Task: estimate the MACE-MPA-0 (machine-learned potential) result for Zr at the Nb position (ZrNb) in hexagonal niobium diboride (1 in 8).
Answer: substitution energy -0.92 eV

Q: What does DFT (PBEsol) give for the (110) D03 Fe3Ga surface (8.0 Å film)?
A: The mean distance to the nearest neighbour is 2.415 Å, the distance between the film's outermost nuclei is 6.599 Å and the shortest distance between two atoms is 2.372 Å.

Task: estimate the r2SCAN+D4 result for the (110) facet of NaHS (sodium hydrogen sulfide) (#11) (8.7 Å film) (remark: doubtful: it includes the strain energy of another functional's geometry).
Answer: surface energy 0.22 J/m2

Task: estimate the DFT (PBEsol) result for NbWMo (P3m1).
Answer: density of states within about 0.4 eV of the Fermi level 0.498 states/eV per atom

Q: What does HSE06+D3(BJ) give for SrCaO2 (P-6m2)?
A: The calculated smallest direct gap is 4.901 eV.

Q: What does PET-MAD-S 1.6+D3(BJ) (machine-learned potential) give for the (11-20) ordered Ba0.5Ca0.5F2 surface (#166) (4.1 Å film)?
A: The surface energy is 0.51 J/m2.

Q: What does DFT (PBE) give for the (11-20) ordered Cd0.5Hg0.5S surface (#160) (4.2 Å film)?
A: The electron affinity is 4.19 eV.

Task: estimate the revPBE+D3(BJ) result for Sb at the Ge position (SbGe) in ordered Sn0.5Ge0.5S2 (#88) (1 in 10) (remark: doubtful).
Answer: net spin moment of the cell 0.915 μB

Q: What does r2SCAN meta-GGA give for Ni2B (dinickel boride) (#140)?
A: The lattice constant a is 4.929 Å, the lattice constant c is 4.214 Å, the density is 8.318 g/cm³, the mean distance to the nearest neighbour is 2.111 Å and the shortest distance between two atoms is 2.107 Å.
Measurements on it find a = 4.991, c = 4.247 Å (C16) and a density of 7.9 g/cm³ (CuAl2 type).

Task: estimate the PET-OMAD-S (machine-learned potential) result for B6GaInN4P4 (#8).
Answer: energy of formation -0.15 eV/atom

Task: estimate the DFT (PBEsol) result for Ni substituting for Co in fluorite-type CoSi2 (Fm-3m) (1 in 8) (remark: doubtful: it includes the strain energy of another functional's geometry).
Answer: substitution energy 0.04 eV

Task: estimate the DFT (PBE) result for the (001) As2BaNi2 surface (#12) (7.8 Å film).
Answer: surface energy 0.58 J/m2

Task: estimate the PBE+D3(BJ) result for an atomically thin sheet of Bi2Te3 (bismuth telluride) (#166) (1 layer).
Answer: ionization energy 5.37 eV
When Bi2Te3 (R-3m) is measured, the ionisation energy is 5.3 eV (photoemission threshold).

Q: What does DFT (PBE) give for the (11-20) CGeSi2 surface (#156) (5.2 Å film)?
A: The work function is 4.93 eV.

Task: estimate the HSE06 hybrid DFT result for BaO9Sr2Ti3 (#164).
Answer: calculated widest gap near the Fermi level 3.232 eV and calculated gap between filled and empty levels 3.232 eV

Task: estimate the DFT (PBE) result for a (010) film of SiCO4 (about 8 Å thick (on the ordered crystal's own axes), with Te for the outermost O).
Answer: mean distance to the nearest neighbour 1.490 Å, height between the outermost atoms 9.256 Å and distance from a replaced site to the nearest atom of the rest of the film 1.995 Å

Q: What does DFT (PBE) give for the (11-20) surface of WN2 (P63/mmc) (4.4 Å film)?
A: The work function is 3.85 eV.

Task: estimate the HSEsol result for the (100) ordered Sn0.5Si0.5O2 surface (#5) (5.0 Å film) (remark: doubtful: the k-points may have missed a band edge, or a crossing of bands).
Answer: ionization energy 7.55 eV

Task: estimate the DFT (PBEsol) result for Bi at the S position (BiS) (site 3 of 5) in Cd3S5SeZn3 (#156) (1 in 15) (remark: doubtful: the moment doesn't fit the electron count, so bands are partly filled on this k-mesh).
Answer: net spin moment of the cell 0.750 μB and largest spin moment on one atom 0.213 μB

Q: What does DFT (PBEsol) give for a film, in (001) orientation, of HfC (hafnium carbide) (about 12 Å thick)?
A: The work function is 4.27 eV.

Q: What does DFT (PBE) give for the (010) O4TaTi surface (#65) (3.4 Å film)?
A: The surface energy is 0.78 J/m2.

Task: estimate the r2SCAN meta-GGA result for Ba2Si (dibarium silicide) (#225).
Answer: lattice constant a 8.023 Å, density 3.894 g/cm³, mean distance to the nearest neighbour 3.474 Å and shortest distance between two atoms 3.474 Å

Q: What does DFT-LDA give for the neutral Hf vacancy (VHf) (site 2 of 2) in GeHf2O8Si (#82) (24-atom cell)?
A: The net spin moment of the cell is 0.000 μB and the largest spin moment on one atom is 0.000 μB.

Task: estimate the DFT (PBEsol) result for BaSrPb2O6 (Imm2).
Answer: energy of formation -1.79 eV/atom

Q: What does PET-MAD-S 1.6+D3(BJ) (machine-learned potential) give for AgBiClP (#160)?
A: The lowest optical phonon at the zone centre (negative if imaginary) is 52.16 cm⁻¹.

Q: What does DFT (PBEsol) give for a (001) film of TeO2 (about 9 Å thick)?
A: The electron affinity is 2.90 eV.

Q: What does DFT (PBE) give for Ni (nickel)?
A: The net moment is 0.63 μB/atom.
Experiment gives it a saturation moment per atom of 0.6 μB (bulk).

Q: What does r2SCAN meta-GGA give for ordered InSe0.75S0.25 (#221)?
A: The density of states within about 0.4 eV of the Fermi level is 0.434 states/eV per atom.

Q: What does DFT (PBE) give for the neutral Sc vacancy (VSc) in a sheet of GaS3Sc (35-atom cell)?
A: The height between the outermost atoms is 6.084 Å, the mean outward shift of the defect site's first shell of neighbours is 0.002 Å and the largest shift of a host atom is 0.124 Å.

Task: estimate the SevenNet-l3i5 (machine-learned potential) result for K2AgSb (Cmcm).
Answer: volume 35.3 Å³/atom
In experiments on K2AgSb (C2221), the volume is 33.97 Å³/atom (diffraction).

Task: estimate the DFT-LDA result for CN4Nb2SiZr4 (#8).
Answer: density of states within about 0.4 eV of the Fermi level 0.458 states/eV per atom

Task: estimate the DFT (PBEsol) result for the (100) Fe2Si2Y surface (#139) (3.9 Å film) (remark: doubtful).
Answer: density of states within about 0.2 eV of the Fermi level 1.406 states/eV per atom